BiLaBa [I4/mmm] by r2SCAN meta-GGA → atomic volume 40.3 A^3/atom
MoP [Pnma] by HSE06 hybrid DFT → atomic volume 14.2 A^3/atom [lab value: MoP (P-6m2): volume = 14.35 Å³/atom (diffraction)]
Ti2NAs [R3m] by r2SCAN meta-GGA → atomic volume 12.8 A^3/atom
Sr2P [Fd-3m] by MACE-MPA-0 (machine-learned potential) → atomic volume 41.3 A^3/atom
Ga3AlPt2Sr2Si2 [C2] by PET-OMat-S (machine-learned potential) → atomic volume 20.2 A^3/atom
Zn4CdSe2Te3 [R3m] by DFT (PBEsol) → atomic volume 26.8 A^3/atom
VNb2C2 [C2/m] by PET-MAD-S 1.6 (machine-learned potential) → atomic volume 12.2 A^3/atom
Zn4CdO5 [I-4] by MACE-MPA-0 (machine-learned potential) → atomic volume 13.2 A^3/atom
CuPt [Pmc2_1] by DFT (PBEsol) → atomic volume 13.3 A^3/atom
BiNiTe [Pmn2_1] by MACE-MPA-0 (machine-learned potential) → atomic volume 23.7 A^3/atom
orthorhombic SnAg3 by r2SCAN meta-GGA → atomic volume 18.8 A^3/atom [lab value: volume = 18.49 Å³/atom (diffraction)]
W3Se5Te [Cm] by HSE06+D3 → atomic volume 21.2 A^3/atom